Formula	Symmetry	System	measured	Functional	Remark	Result
CNTa2	Pmm2	-	-	PBE	-	average volume per atom 11 Å³/atom
cubic gallium(III) antimonide	-	-	shear modulus = 34 GPa (polycrystal, 298 K), Young's modulus = 76 GPa (sphalerite), C11 = 88.42 GPa (zincblende, 298 K), C12 = 40.23 GPa (cubic), C44 = 43.2 GPa (ZnS type, single crystal, adiabatic), Poisson's ratio = 0.248 (isotropic average of measured elastic constants)	revPBE	-	G_Hill 27.90 GPa; Young's modulus E in the Hill approximation 68.73 GPa; C11 69.39 GPa; C12 29.29 GPa; C44 34.82 GPa; Poisson's ratio (Voigt–Reuss–Hill average) 0.232
Ga2SSe	-	two-dimensional crystal	-	optB88-vdW	-	calculated minimum direct band gap 2.210 eV
hcp scandium	P63/mmc	-	-	r²SCAN	-	DOS near EF (about ±0.4 eV) 1.663 states/eV per atom
AlN3Sc2	Immm	-	-	PBE	-	enthalpy of formation -1.6 eV atom⁻¹
MoSe2 (molybdenum(IV) selenide)	-	two-dimensional crystal, bilayer, one layer rotated by 180°, Se directly above Se	-	HSE06@PBE	-	EA 3.5 eV
Al2In2NPSb2	P3m1	periodic 1/1 multilayer	-	PBE	-	enthalpy of formation -0.1 eV atom⁻¹
Hf2MoSi4W	Pmm2	-	-	PET-MAD-S 1.6 (machine-learned potential)	-	ΘD (elastic) 369.7 K
WTe2 (tungsten(IV) telluride)	-	two-dimensional crystal, bilayer, 0° twist, Te at the hollow site	-	HSE06	doubtful	EA 3.4 eV
BaSrTi2O6 (BST 50/50)	Pmm2	periodic 1/1 multilayer	-	revPBE	-	average volume per atom 13 Å³/atom
Co4Sn2TiV	P4/nmm	periodic 2/2 multilayer	-	LDA (VWN)	-	largest atomic spin magnetic moment 0.941 μB
antifluorite dimagnesium silicide	-	-	band gap = 0.78 eV (antifluorite)	WC	doubtful: the gap is so narrow that the bands may be crossed or inverted	calculated band gap Eg 0.1 eV
AlNa6SnZn	C2/m	periodic 2/2 multilayer	-	PBEsol	-	DOS near EF (about ±0.4 eV) 0.355 states/eV per atom
hcp Ir	P63/mmc	-	-	PBE	-	DOS near EF (about ±0.4 eV) 1.189 states/eV per atom
Ga4Sb3P	P-43m	-	-	r²SCAN	-	enthalpy of formation -0.3 eV atom⁻¹
In2SSe	-	two-dimensional crystal	-	PBE+D3(BJ)	doubtful	VBM depth below vacuum 6.3 eV
Ge2SSeSn2Te2	Pm	periodic 2/2 multilayer	-	r2SCAN+rVV10	-	enthalpy of formation -0.2 eV atom⁻¹
CdMg3S4	Cm	-	-	PBE+D3(BJ)	doubtful: it includes the strain energy of another functional's geometry	enthalpy of formation -1.3 eV atom⁻¹
VCrMo2N4	P-3m1	1 + 1 superlattice	-	PBEsol	doubtful	DOS near EF (about ±0.4 eV) 0.581 states/eV per atom
Ag2Na2SeTe	P4/nmm	periodic 2/2 multilayer	-	SevenNet-0 (machine-learned potential)	-	G_Hill 9.96 GPa; Young's modulus E in the Hill approximation 26.79 GPa; C11 46.25 GPa; C12 15.13 GPa; C13 22.44 GPa; C33 46.40 GPa
Al2BrP	Pmn21	-	-	PBEsol	-	enthalpy of formation -0.3 eV atom⁻¹
NbMoCr2Al2C2	P3m1	2 + 2 superlattice	-	LDA	-	average volume per atom 12 Å³/atom
MnPtSe2	Pmma	-	-	r²SCAN	-	DOS near EF (about ±0.4 eV) 0.536 states/eV per atom; spin polarisation of the electronic states near the Fermi level -17.01 %; largest atomic spin magnetic moment 3.763 μB
BaCaNbO6Zr	Cm	periodic 1/1 multilayer	-	PBE	-	calculated band gap Eg 0.0 eV